Formula & Space group & Method & Formation enthalpy [eV per atom] & experimental value \\
\hline
Ca2O & P42/mnm & DFT (r2SCAN) & -1.86 & - \\
PON & I41/a & DFT (r2SCAN) & -1.26 & PON (alloy, I-42d): formation enthalpy -371.7 kJ/mol (298 K, high-temperature solution calorimetry in sodium molybdate melt) \\
Ca2Be3N3F & Cmce, #64 & hybrid DFT (HSE06) & -1.63 & - \\
Zn9Ga4Te11 (zinc gallium telluride) & Cm, #8 & DFT (r2SCAN) & -0.47 & - \\
ScAlBr4Cl2 & C2, #5 & r2SCAN+rVV10 & -1.78 & - \\
MgSnO2F2 & Pmmm, #47 & DFT (r2SCAN) & -2.82 & - \\
Ba2Si3O6(TeO3)2 & P2_13, #198 & DFT (r2SCAN) & -2.48 & - \\
Zn2W3O8 (zinc tungsten oxide) & P2_13, #198 & r2SCAN+U & -1.76 & - \\
Zr5O2S8 & C2/m & r2SCAN+rVV10 & -2.17 & - \\
Ba2Th3N4 (barium thorium nitride) & P-3m1, #164 & DFT (r2SCAN) & -1.36 & - \\
intermetallic ScZrNi & Fmmm, #69 & DFT (r2SCAN) & -0.27 & - \\
Na4C4As & P-3m1, #164 & DFT (r2SCAN) & -0.16 & - \\
Rb2LiYCl6 & Fm-3m & r2SCAN+rVV10 & -2.48 & - \\
YAsO3 & P2_1/c, #14 & r2SCAN+rVV10 & -2.72 & - \\
Ag3TaS4 & P-43m & DFT (r2SCAN) & -0.58 & - \\
KCo2Te2 (potassium cobalt telluride) & Cmmm, #65 & DFT (r2SCAN) & -0.37 & - \\
Mg2AlTaO6 (magnesium aluminum tantalum oxide) & R3, #146 & hybrid DFT (HSE06) & -2.95 & - \\
Nb4CN3 & P3m1, #156 & DFT (PBEsol) & -1.05 & - \\
Ag2Au2SiSe4 & C2, #5 & r2SCAN+rVV10 & -0.21 & - \\
CdZnIn4Sn2As8 & P-4 & rev-vdW-DF2 & -0.17 & - \\
Co2AlRh3S8 (cobalt aluminum rhodium sulfide) & R3m, #160 & r2SCAN+rVV10 & -0.69 & - \\
alpha-ZrSi & Pnma, #62 & DFT (r2SCAN) & -0.98 & formation enthalpy -37 kcal/mol (FeB type, 298 K) \\
Sr8Ga2O (strontium gallium oxide) & C2/m, #12 & r2SCAN+rVV10 & -0.65 & - \\
Ti3MoC4 & R-3m & DFT (r2SCAN) & -0.82 & - \\
LiBe2AlS4 (lithium beryllium aluminum sulfide) & Pmn2_1, #31 & DFT (r2SCAN) & -1.30 & - \\
GaCrTeO6 & P42nm & r2SCAN+U & -1.84 & - \\
GdMgRuB6 (gadolinium magnesium ruthenium boride) & Pmma, #51 & DFT (r2SCAN) & -0.53 & - \\
Bi2Hg3TaF12 (bismuth mercury tantalum fluoride) & P-1, #2 & r2SCAN+rVV10 & -2.45 & - \\
Rh2Si (rhodium silicide) & Fm-3m, #225 & DFT (r2SCAN) & -0.74 & - \\
tetragonal LaVO4 & I4_1/amd, #141 & DFT (r2SCAN) & -3.29 & - \\
intermetallic TiGa3 & Pm-3m, #221 & DFT (r2SCAN) & -0.33 & - \\
Cu2HgSiSe3S & Cm, #8 & DFT (r2SCAN) & -0.39 & - \\